{"formula": "Cu3AsS4", "sg": "P-43m", "case": "Sb substituting for As, 1 in 4", "xc": "r2SCAN meta-GGA", "lattice parameter a [Å]": 5.285, "mean dopant–neighbour distance over the 4 closest atoms [Å]": 2.450, "volumetric strain based on volume per atom [%]": 1.649}
{"formula": "PtInF6", "sg": "C2/m, #12", "xc": "r2SCAN+D3(BJ)", "lattice parameter a [Å]": 5.329, "cell parameter along the b axis [Å]": 8.177, "lattice constant c [Å]": 5.296, "D_calc [g/cm^3]": 6.298, "mean NN distance [Å]": 2.006, "average nearest-neighbor distance around Pt (CN = 6) [Å]": 2.059}
{"formula": "FePSe", "sg": "P21/c, #14", "case": "substitutional Te on the P site, site fraction 1/12", "xc": "r2SCAN meta-GGA", "lattice parameter a [Å]": 5.763, "cell parameter along the b axis [Å]": 5.713, "lattice constant c [Å]": 5.810, "mean dopant–neighbour distance over the 4 closest atoms [Å]": 2.453, "volumetric strain based on volume per atom [%]": 2.605}
{"formula": "double perovskite MgLa2GeO6", "xc": "DFT (PBEsol)", "lattice parameter a [Å]": 5.510, "lattice constant c [Å]": 13.25}
{"formula": "YAgOSe", "sg": "R-3m, #166", "xc": "r2SCAN meta-GGA", "lattice parameter a [Å]": 3.981, "lattice constant c [Å]": 32.60}
{"formula": "Sr2SnO4", "sg": "P42/ncm, #138", "case": "substitutional Ir on the Sr site, site fraction 1/8", "xc": "DFT (PBEsol)", "lattice parameter a [Å]": 5.792, "lattice constant c [Å]": 12.45, "mean dopant–neighbour distance over the 7 closest atoms [Å]": 2.661, "volumetric strain based on volume per atom [%]": 0.832}
{"formula": "Sc6MoAs2", "sg": "P-62m, #189", "case": "substitutional Mn on the Sc site (12-fold site), site fraction 1/18", "xc": "r2SCAN meta-GGA", "lattice parameter a [Å]": 7.253, "lattice constant c [Å]": 4.023, "mean dopant–neighbour distance over the 12 closest atoms [Å]": 3.012, "volumetric strain based on volume per atom [%]": -1.371}
{"formula": "In6GaAs5Sb2", "sg": "Cm, #8", "xc": "DFT (PBEsol)", "lattice parameter a [Å]": 7.534, "cell parameter along the b axis [Å]": 4.350, "lattice constant c [Å]": 25.07}
{"formula": "PbO2", "sg": "Pnma, #62", "case": "substitutional Sn on the Pb site, site fraction 1/8", "xc": "r2SCAN meta-GGA", "lattice parameter a [Å]": 8.062, "cell parameter along the b axis [Å]": 3.488, "lattice constant c [Å]": 5.596, "mean dopant–neighbour distance over the 7 closest atoms [Å]": 2.169, "volumetric strain based on volume per atom [%]": -1.607}
{"formula": "SrMg4Ge3", "sg": "P4/mmm, #123", "case": "substitutional Ba on the Sr site, site fraction 1/4", "xc": "r2SCAN meta-GGA", "lattice parameter a [Å]": 4.562, "lattice constant c [Å]": 8.764, "mean dopant–neighbour distance over the 16 closest atoms [Å]": 3.553, "volumetric strain based on volume per atom [%]": 0.932}
{"formula": "BaPtCu", "sg": "P-6m2, #187", "case": "substitutional Ga on the Pt site, site fraction 1/8", "xc": "r2SCAN meta-GGA", "lattice parameter a [Å]": 4.360, "lattice constant c [Å]": 4.531, "mean dopant–neighbour distance over the 3 closest atoms [Å]": 2.453, "volumetric strain based on volume per atom [%]": 0.815}
{"formula": "Nb2Se", "sg": "P4/nmm, #129", "xc": "r2SCAN+D3(BJ)", "lattice parameter a [Å]": 3.383, "lattice constant c [Å]": 9.816, "D_calc [g/cm^3]": 7.827, "mean NN distance [Å]": 2.710, "average nearest-neighbor distance around Se (CN = 5) [Å]": 2.688}
{"formula": "PdCoIn4", "sg": "P4/mmm", "xc": "r2SCAN meta-GGA", "lattice parameter a [Å]": 4.410, "lattice constant c [Å]": 6.340, "D_calc [g/cm^3]": 8.412, "mean NN distance [Å]": 2.685, "average nearest-neighbor distance around Co (CN = 8) [Å]": 2.669}
{"formula": "Ti4MoRu3", "sg": "P4/mmm", "xc": "r2SCAN meta-GGA", "lattice parameter a [Å]": 3.075, "lattice constant c [Å]": 12.46}
{"formula": "NiRh2S4", "sg": "I41/amd", "xc": "r2SCAN meta-GGA", "lattice parameter a [Å]": 6.828, "lattice constant c [Å]": 9.684}
{"formula": "Mg3Ru3Ga2B", "sg": "P-62m, #189", "xc": "r2SCAN meta-GGA", "lattice parameter a [Å]": 6.801, "lattice constant c [Å]": 3.115}
{"formula": "TlNO2", "sg": "P3121, #152", "xc": "HSE06 hybrid DFT", "lattice parameter a [Å]": 5.700, "lattice constant c [Å]": 7.520, "D_calc [g/cm^3]": 5.895, "mean NN distance [Å]": 1.657, "separation of the closest pair of atoms [Å]": 1.242, "expt.": "a = 5.549, c = 7.323 Å (neutron powder diffraction); TlNO2 (Pm-3m): density 5.7 g/cm³ (298 K)"}
{"formula": "Cu3NbS3Se", "sg": "R3m, #160", "case": "substitutional Co on the Cu site, site fraction 1/12", "xc": "r2SCAN meta-GGA", "lattice parameter a [Å]": 7.852, "lattice constant c [Å]": 9.444, "mean dopant–neighbour distance over the 6 closest atoms [Å]": 2.497, "volumetric strain based on volume per atom [%]": -0.231}
{"formula": "MoRu3Ge4", "sg": "R3, #146", "xc": "r2SCAN meta-GGA", "lattice parameter a [Å]": 6.910, "lattice constant c [Å]": 8.452, "D_calc [g/cm^3]": 9.831, "mean NN distance [Å]": 2.451, "average nearest-neighbor distance around Mo (CN = 13) [Å]": 2.794}
{"formula": "Ag2CdGeS4", "sg": "I-42m, #121", "case": "substitutional Pb on the Ag site, site fraction 1/8", "xc": "r2SCAN meta-GGA", "lattice parameter a [Å]": 5.651, "lattice constant c [Å]": 11.94, "mean dopant–neighbour distance over the 4 closest atoms [Å]": 2.817, "volumetric strain based on volume per atom [%]": 3.561}
{"formula": "CsClF2", "sg": "C2/m, #12", "case": "substitutional Br on the Cl site, site fraction 1/8", "xc": "r2SCAN meta-GGA", "lattice parameter a [Å]": 8.536, "cell parameter along the b axis [Å]": 4.928, "lattice constant c [Å]": 5.622, "mean dopant–neighbour distance over the 2 closest atoms [Å]": 1.971, "volumetric strain based on volume per atom [%]": 0.639}
{"formula": "CuSn2As3", "sg": "Cc, #9", "case": "substitutional S on the As site (site 2 of 3), site fraction 1/18", "xc": "r2SCAN meta-GGA", "lattice parameter a [Å]": 7.216, "cell parameter along the b axis [Å]": 12.47, "lattice constant c [Å]": 7.233, "mean dopant–neighbour distance over the 4 closest atoms [Å]": 2.581, "volumetric strain based on volume per atom [%]": 0.057}
{"formula": "PbO", "sg": "I4/m, #87", "xc": "r2SCAN+rVV10", "lattice parameter a [Å]": 10.19, "lattice constant c [Å]": 3.454}
{"formula": "FeGa5", "sg": "I4/mcm", "xc": "r2SCAN meta-GGA", "lattice parameter a [Å]": 6.331, "lattice constant c [Å]": 9.555}